Compound  Space group  System  Functional  Remark  Largest on-site spin moment [μ_B]  experimental value
chromium silicon tritelluride  No. 148  -  PBE+D3(BJ)  -  2.973  ordered moment = 2.8 μB (rhombohedral van der Waals layered, single crystal, for Cr, 2 K, isothermal magnetization)
KRbMn2F6  No. 225  -  r2SCAN  not the ground state  4.631  -
rhombohedral bismuth iron oxide  No. 161  -  r2SCAN  not the ground state  4.129  ordered moment = 4.11 μB (rhombohedrally distorted perovskite, single crystal, for Fe)
InGa4P5  No. 8  neutral Ga monovacancy (site 3 of 4), 30-atom cell  PBE+D3  -  0.281  -
Ag2CeYSe4  No. 12  -  PBEsol  -  0.937  -
AuCrO2  No. 166  -  WC  -  2.838  -
(100) Tl2FeGeTe4 surface  No. 121  4.1 Å film  PBE  -  3.162  -
(110) TiCo surface  No. 221  16.6 Å film  LDA  -  0.000  -
CrBr3  -  sheet  HSE06  -  3.121  -
magnesium metavanadate  No. 12  neutral interstitial H, 27-atom cell  PBEsol  doubtful  0.565  -
CdZnTe2  P3m1  Bi substituting for Cd, 1 in 9  HSE06  -  0.037  -
Cd2Zn5O7  R3m  neutral Zn vacancy (site 2 of 5), 42-atom cell  r2SCAN  -  0.385  -
dicalcium germanide  No. 139  Ca-site Na, under +1.5% of biaxial strain in the (001) plane, 1 in 16  PBE  -  0.037  -
(100) HfVO4 surface  No. 4  9.6 Å film  PBEsol  -  0.993  -
(11-20) KTiSe2 surface  No. 160  3.7 Å film  LDA  -  1.124  -
Ta3VO10  No. 38  Ta-site Mo (site 3 of 3), 1 in 9  r2SCAN  doubtful  0.660  -
CrIBr2  -  ultrathin sheet  r2SCAN  -  2.849  -
Bi2Sb2S3Te3  -  Sb-site Ti (6-fold site) in a sheet, 1 in 4  PBE  -  0.620  -
MgNiO2  No. 166  -  LDA  -  1.504  -
ZrSnC2  No. 156  neutral C monovacancy (site 4 of 8), 48-atom cell  r2SCAN+D3(BJ)-ATM  -  0.104  -
cadmium ferrite (CdFe2O4)  -  -  SCAN  -  4.162  -
RuNbO4  No. 22  -  PBEsol  -  0.159  -
MoPO5  No. 85  -  r2SCAN  -  0.872  -
CrAlO2Cl2  No. 25  -  r2SCAN+rVV10  -  2.395  -